{"formula": "ordered Ba0.5Sr0.5HfO3", "sg": "P4/mmm", "xc": "RPBE", "theoretical smallest direct gap [eV]": 4.021}
{"formula": "CaHgAsI", "sg": "Pmm2", "xc": "PBE", "theoretical smallest direct gap [eV]": 1.542}
{"formula": "Zr3GeO8", "sg": "Pmmm", "case": "on the lattice of Sn3GeO8", "xc": "HSE06@PBE", "theoretical smallest direct gap [eV]": 3.441}
{"formula": "ordered MoSe1.5Te0.5", "sg": "Pmm2", "case": "ε_biax = -1.5% in the (010) plane", "lab value": "MoSe1.5Te0.5 (alloy, P63/mmc): optical gap = 1.42 eV (1 layer, photoluminescence peak)", "xc": "PBE+D3(BJ)", "theoretical smallest direct gap [eV]": 0.786}
{"formula": "Ba2F2ClI", "sg": "P4mm", "case": "ε_[110] = -1%, uniaxial", "xc": "HSE06@PBE", "theoretical smallest direct gap [eV]": 5.439}
{"formula": "BaLaInO4", "sg": "I4mm", "xc": "revPBE", "theoretical smallest direct gap [eV]": 3.527}
{"formula": "ordered HgS0.5Te0.5", "sg": "R3m", "case": "ε_[11-20] = +1.5%, uniaxial", "xc": "TPSS", "remark": "doubtful: the gap is so narrow that the bands may be crossed or inverted", "theoretical smallest direct gap [eV]": 0.025}
{"formula": "InTe", "sg": "P-6m2", "lab value": "InTe (I4/mcm): band gap = 0.22 eV (polycrystal, optical absorption)", "xc": "PBE", "theoretical smallest direct gap [eV]": 0.196}
{"formula": "SnPtTe4", "case": "nanosheet", "xc": "HSEsol", "remark": "doubtful: the gap is so narrow that the bands may be crossed or inverted", "theoretical smallest direct gap [eV]": 0.802}
{"formula": "In2Ga2SSe3", "sg": "P3m1", "case": "+1.5% biaxial strain in the (0001) plane", "xc": "HSE06@PBE", "theoretical smallest direct gap [eV]": 0.946}
{"formula": "ordered In0.25Ga0.125Al0.625N", "sg": "P3m1", "case": "under biaxial strain of +1.6% in the (0001) plane, other dimensions fixed", "xc": "PBE", "theoretical smallest direct gap [eV]": 0.945}
{"formula": "w-BN", "sg": "P63mc", "case": "-2% biaxial strain in the (10-10) plane", "lab value": "BN (hexagonal (h-BN), P63/mmc): smallest direct gap = 6.4 eV (film, 300 K, photocurrent spectroscopy)", "xc": "GW (G0W0 from PBE)", "theoretical smallest direct gap [eV]": 10.11}